| compound | symmetry | case | measured | method | remark | result |
|---|---|---|---|---|---|---|
| InGa₂PAs₂ | Imm2 | - | - | PBEsol | - | ΔE_f -0.3 eV atom⁻¹ |
| Fe8CuNi3 | P-3m1 | at 4 GPa | - | SCAN | - | electronic density of states near the Fermi level (within about 0.4 eV) 0.787 states/eV per atom; degree of spin polarisation around E_F -65.78 %; maximum local spin moment 2.731 Bohr magnetons |
| Ni₃AgCu₂Sn₂ | Cmmm | - | - | PBE | - | electronic density of states near the Fermi level (within about 0.4 eV) 0.514 states/eV per atom |
| zinc(II) oxide | Fm3̄m | in the NiO lattice | - | LDA | - | average nearest-neighbor distance 2.024 angstrom; Zn-site bond length averaged over the 6 nearest neighbours 2.024 angstrom |
| Zn₂GeSiN₄ | Pc | - | - | revPBE+D3(BJ) | - | average electron effective mass 0.27 m0 |
| CsCl-type TiRu | - | - | volume 14.47 Å³/atom (diffraction) | PBEsol | - | atomic volume 14 Å³ per atom |
| CdSnSe2 | P4mm | - | - | r²SCAN+rVV10 | - | atomic volume 27 Å³ per atom |
| Si₆Ge₅Sn | Cm | under +4.5% shear between [010] and [100] | - | HSE06 | - | calculated E_gap 0.8 eV |
| Fe₂Co₂N | P4/mmm | -3.6% (001) biaxial strain | - | LAK | - | net spin moment 1.8 μB per atom |
| HfZrGe₂O₈ | I4̄ | - | - | MS2 | - | calculated E_gap 4.2 eV |
| Y2SnSiO7 | Cm | - | - | PBEsol | - | calculated E_g^dir 3.825 eV |
| Al₃N₂As | Imm2 | - | - | PBEsol | - | atomic volume 13 Å³ per atom |
| α-quartz silicon dioxide | P3₂21 | - | volume 12.58 Å³/atom (diffraction) | non-SCC DFTB (tight binding) | - | atomic volume 12 Å³ per atom |
| Ga₂Al₂P₃As | Amm2 | under +3.6% shear between [001] and [010] | - | PBEsol | doubtful | average ε_∞ 9.951; static refractive index n(0) averaged over directions 3.155 |
| Ni₂SeTe | - | nanosheet | - | PBEsol | - | length of lattice vector a 3.737 angstrom; average nearest-neighbor distance 2.338 angstrom; thickness excluding van der Waals radii 3.429 angstrom; shortest Se–X distance (X in the first shell) 2.291 angstrom; longest Se bond length in the first coordination shell 2.331 angstrom |
| HfTaW₄ | F4̄3m | - | - | vdW-DF-C09 | doubtful: it includes the strain energy of another functional's geometry | ΔE_f 0.0 eV atom⁻¹ |
| ScInN₂ | Pmmn | - | - | PBE | - | calculated E_gap 1.7 eV |
| Ta₂GeSi₃ | Amm2 | - | - | r²SCAN | - | electronic density of states near the Fermi level (within about 0.2 eV) 0.262 states/eV per atom |
| SrAl₂TiO₆ | R32 | 12 GPa | - | rigid-ion Morse (force field) | - | atomic volume 10 Å³ per atom |
| Ag2AuBr3 | P-3m1 | - | - | PET-OMat-S (machine-learned potential) | - | ΔE_f -0.2 eV atom⁻¹ |
| BaCaF₄ | P4/mmm | +3% (001) biaxial strain | - | MACE-MPA-0 (machine-learned potential) | - | strain energy per atom 10.81 meV atom⁻¹; average in-plane stress (tensile positive) 3.217 GPa |
| In₂GaAlN₄ | P3m1 | -0.5% (0001) biaxial strain | - | PBEsol | - | m_h* (harmonic average over directions) 0.269 m0; strain energy per atom 0.686 meV atom⁻¹; average in-plane stress (tensile positive) -1.521 GPa |
| Ag₆GeCrS₈ | Pm | +1% (010) biaxial strain | - | HSE06 | - | calculated E_g^dir 0.983 eV |
| rock-salt tin(II) sulfide | - | - | - | PBEsol | without LO-TO splitting | highest phonon wavenumber at q = 0 (without LO–TO splitting) 40 cm⁻¹ |
| Ag2CuSn | Pmn21 | at 15 GPa | - | SCAN | - | electronic density of states near the Fermi level (within about 0.2 eV) 0.217 states/eV per atom |
| 21R-silicon carbide | - | -1% (0001) biaxial strain | unstrained SiC (phase not stated): electron mass 0.6 m_e (mean value) | GFN1-xTB (tight binding) | - | average electron effective mass 0.59 m0 |
| Ca2MgH4P2O10 | P-1 | - | - | LDA | doubtful: it includes the strain energy of another functional's geometry | ΔE_f -2.7 eV atom⁻¹ |
| Ga6InAlN8 | P-42m | -1% biaxial strain in the (001) plane | - | PBEsol | - | atomic volume 12 Å³ per atom |
| K₁₀N₃I | P6̄m2 | +2.4% axial strain in the [0001] direction | - | CHGNet 0.3.0+D3(BJ) (machine-learned potential) | - | atomic volume 36 Å³ per atom |
| Mg2Zn3O5 | Imm2 | -0.5% biaxial strain in the (001) plane | Zn0.6Mg0.4O (alloy, wurtzite, P63mc): optical gap 4.35 eV (film, 298 K, approximate, excitonic absorption edge, barrier layers, optical transmittance) | LDA | - | calculated E_gap 1.6 eV |
| YAl4N5 | I4/mmm | - | - | PBEsol | - | calculated E_gap 0.6 eV |
| hafnium germanate | Cmmm | - | - | r²SCAN | - | ΔE_f -2.8 eV atom⁻¹ |